Calculated properties

YLuSi2O7 (C2, No. 5) by DFT-r2SCAN => static k value 9
KRbNa2Se2 (P4mm, No. 99) by DFT-PBEsol => static k value 9
Rb3NbSeTe3 (R3m), +2.4% biaxial strain in the (0001) plane, other dimensions held by DFT-PBEsol (remark: doubtful) => static k value 10
RbMgH2F (P4/mmm), +2.25% uniaxial strain along [110] by DFT-r2SCAN => static k value 9
BaPb3O4 (I4mm, No. 107), uniaxially strained by +0.75% along [100] by DFT-r2SCAN => static k value 17
Na3SeO4H (P-43m, No. 215) by SG4 => static k value 8
Cs3YNb2O8 (P-3m1, No. 164) by r2SCAN+D3(BJ) => static k value 12
MgZn2Se3 (P31m, No. 157) by DFT-PBEsol => static k value 9
BiSb3In4O12 (Pm, No. 6) by DFT-PBEsol => static k value 37
ordered Rb2S0.5Se0.5 (P4/mmm, No. 123), (001) biaxial strain, ε = +1% by DFT-PBEsol => static k value 6
chalcopyrite LiInTe2 by r2SCAN+D3(BJ) => static k value 9; vs measured: static permittivity 7.9 (tetragonal)
KInC2O6 (R-3, No. 148), (0001) biaxial strain, ε = +1.6% by DFT-PBEsol => static k value 7
SrMg2Ti2O7 (Imm2, No. 44), uniaxially strained by -3% along [100] by DFT-PBEsol => static k value 54
SnNb2O6 (C2/c, No. 15), (001) biaxial strain, ε = -3% by DFT-PBEsol => static k value 64
HfRhBi (F-43m, No. 216), using the HfRhSb cell parameters by DFT-r2SCAN (remark: doubtful) => static k value 22
CdIn2SiO6 (R3, No. 146), using the ZnIn2SiO6 cell parameters by DFT-PBEsol => static k value 12
YGe2TaO8 (I-4m2, No. 119) by DFT-r2SCAN => static k value 14
AgScGeO4 (I-4, No. 82) by DFT-PBEsol => static k value 8
KLi2SbS4 (I-42m, No. 121), applied [110]–[001] shear of +3% by DFT-PBEsol => static k value 8
BeCd3S4 (P-43m), +0.5% biaxial strain in the (001) plane by DFT-r2SCAN => static k value 9
Sr2CaPbTe4 (P2/m, No. 10), [001] axis strained by +1.5%, remaining dimensions unchanged by DFT-r2SCAN => static k value 18
YVO4 (Cmcm, No. 63) by DFT-r2SCAN => static k value 12; vs measured: YVO4 (I41/amd): static permittivity 9.9 (polycrystal, microwave dielectric measurement)
Rb3YBr6 (R-3, No. 148), using the Rb3ScBr6 cell parameters by DFT-r2SCAN => static k value 6
InPS3Se (P1, No. 1), uniaxially strained by -1.5% along [001] by DFT-PBEsol => static k value 10